At the PBEsol level, In/Ta co-substituted Pca2₁ HfO2 (In on 6.25% of cation sites, Ta on 6.25% of cation sites) (zero external stress, random alloy modelled by one Hf28In2Ta2O64 SQS) (remark: not checked against measurements) shows an a of 5.231 Å, a lattice constant b of 5.014 Å and a lattice constant c of 5.045 Å.
According to r2SCAN, CdMg3 (P63/mmc) has a lattice constant a of 6.272 Å and a lattice parameter c of 5.024 Å. When it is measured, a = 6.31 Å (hP8).
At the PBEsol level, rutile TiO2 with 2 Ti replaced by Sc and 1 oxygen vacancy in a supercell of 16 formula units (minimum-energy configuration among those examined, no residual stress, sp. gr. P1, rutile parent-cell axes (a ≤ b)) (remark: not checked against measurements; the rutile cell can't hold a distortion that may lower it) shows a lattice constant a of 4.616 Å, a lattice parameter b of 4.625 Å, a lattice parameter c of 2.988 Å, a V_cell/Z of 31.88 Å3 and a maximum lattice angle deviation from 90° of 2.0 degrees.
At the PBEsol level, Gd-doped wurtzite Al0.67Sc0.33N with Gd on 16.7% of cation sites (zero external stress, random alloy modelled by one Al24Sc16Gd8N48 SQS) (remark: not checked against measurements) shows an a of 3.408 Å and a lattice constant c of 5.019 Å.
At the PBEsol level, perovskite (SrTiO3)_8 containing 4 substitutional Ba at Sr positions (one quasi-random cell, (001) film at -1% biaxial strain, space group P42mc, pseudocubic axes a ≤ b) (remark: not checked against measurements; for one orientation of the dopants) shows a lattice constant a of 3.902 Å, a lattice parameter b of 3.902 Å, a lattice parameter c of 4.000 Å, a V_cell/Z of 60.89 Å3 and a mean angle subtended at a shared anion by adjacent octahedral cations of 173.7 degrees.
At the r2SCAN level, IrTiGe (Pnma) (lattice constants ordered as b < a < c) shows a lattice constant a of 6.292 Å, a lattice parameter b of 3.944 Å and a lattice parameter c of 7.364 Å. As measured, it has a = 6.267, b = 3.944, c = 7.362 Å (polycrystal, 295 K, powder XRD, on the paper's own axes).
At the r2SCAN level, HfNi2Sb (P63/mmc) shows a lattice constant a of 4.179 Å and a lattice parameter c of 8.228 Å.
According to LDA, orthorhombic Pca2₁ HfO2 ((001) thin film under 0% biaxial strain) (remark: not checked against measurements) has an a of 5.182 Å, a lattice constant b of 4.977 Å and a lattice constant c of 4.997 Å.
According to r2SCAN, polar orthorhombic HfO2 (S.G. 29, Pca21), 1.56% O site vacancies, uncompensated ((111)-oriented layer strained -2% along both in-plane axes, Hf32O63 cell) (remark: not checked against measurements) has an a of 5.194 Å, a lattice constant b of 4.993 Å and a lattice constant c of 5.020 Å.
At the PBEsol level, planar-constrained hexagonal h-GaN with 6.25% of the cations replaced by B (zero external stress, random alloy modelled by one Ga45B3N48 SQS) (remark: not checked against measurements) shows an a of 3.235 Å and a lattice constant c of 4.908 Å.
At the r2SCAN level, Cr5B3 (I4/mcm) shows a lattice constant a of 5.409 Å and a lattice parameter c of 9.863 Å. Experimentally, it has a = 5.46 Å (Cr5B3 type).
According to HSE06, polar orthorhombic (Pca21) Hf0.5Zr0.5O2 with Se on 3.12% of the anion sites (zero external stress, random alloy modelled by one Hf16Zr16O62Se2 SQS) (remark: not checked against measurements) has an a of 5.292 Å, a lattice constant b of 5.097 Å and a lattice constant c of 5.099 Å.
According to PBEsol, CdCu2Zr (Fm-3m) has a lattice constant a of 6.304 Å.
According to PBEsol, sphalerite-structure Al0.75Sc0.25N:B (4.17 at.% of cations) (zero external stress, random alloy modelled by one Al34Sc12B2N48 SQS) (remark: not checked against measurements) has an a of 4.463 Å.
At the r2SCAN level, wurtzite AlN with 8.33% Ca and 8.33% Hf on the cation sublattice ((0001) thin film under +2% biaxial strain, one quasirandom Al40Ca4Hf4N48 supercell) (remark: not checked against measurements) shows an a of 3.271 Å and a lattice constant c of 4.968 Å.
At the r2SCAN+rVV10 level, rs-Al0.67Sc0.33N doped with 18.8 cat.% Zn and compensated by V_N on 6.25% of the N sites (zero external stress, random alloy modelled by one Al23Sc16Zn9N45 SQS) (remark: not checked against measurements) shows an a of 4.268 Å.
At the PBEsol level, B-doped wurtzite AlN with B on 8.33% of cation sites (zero external stress, random alloy modelled by one Al44B4N48 SQS) (remark: not checked against measurements) shows an a of 3.069 Å and a lattice constant c of 4.914 Å.
According to r2SCAN, Gd-doped wurtzite Ga0.75Sc0.25N with Gd on 8.33% of cation sites (zero external stress, random alloy modelled by one Ga32Sc12Gd4N48 SQS) (remark: not checked against measurements) has an a of 3.335 Å and a lattice constant c of 5.231 Å.
At the LDA level, MgO in the rock-salt structure with Be occupying 4 of the 16 Mg sites in the cell (one quasi-random cell, (001) film clamped to the lattice of NbN, space group P1, pseudocubic axes a ≤ b) (remark: not checked against measurements; the rock-salt cell is far from its ideal form) shows a lattice constant a of 4.348 Å, a lattice parameter b of 4.350 Å, a lattice parameter c of 3.888 Å, a V_cell/Z of 18.38 Å3 and a maximum lattice angle deviation from 90° of 1.3 degrees.
According to r2SCAN, Ni3S2 (R32) has an a-axis length of the hexagonal cell of 5.677 Å and a c (hexagonal axes) of 7.057 Å.
At the r2SCAN level, Sb-doped wurtzite GaN with Sb on 25% of cation sites (zero external stress, random alloy modelled by one Ga36Sb12N48 SQS) (remark: not checked against measurements) shows an a of 3.322 Å and a lattice constant c of 5.307 Å.
According to r2SCAN+rVV10, wurtzite AlN with 8.33% Ca and 8.33% Zr on the cation sublattice ((0001) thin film under +2% biaxial strain, one quasirandom Al40Ca4Zr4N48 supercell) (remark: not checked against measurements) has an a of 3.271 Å and a lattice constant c of 4.962 Å.
According to PBEsol, wurtzite AlN with 16.7% Zn and 16.7% Si on the cation sublattice ((0001) thin film under -3% biaxial strain, one quasirandom Al32Zn8Si8N48 supercell) (remark: not checked against measurements) has an a of 3.012 Å and a lattice constant c of 5.091 Å.
According to r2SCAN+rVV10, a perovskite-type SrTiO3/CaTiO3 superlattice with (111) interfaces (alternating 3 and 1 cation layers, stress-free, space group P1, pseudocubic axes with a ≤ b ≤ c) (remark: not checked against measurements) has a lattice constant a of 3.880 Å, a lattice parameter b of 3.881 Å, a lattice parameter c of 3.881 Å, a V_cell/Z of 58.45 Å3, a mean angle subtended at a shared anion by adjacent octahedral cations of 166.4 degrees and a maximum lattice angle deviation from 90° of 0.1 degrees.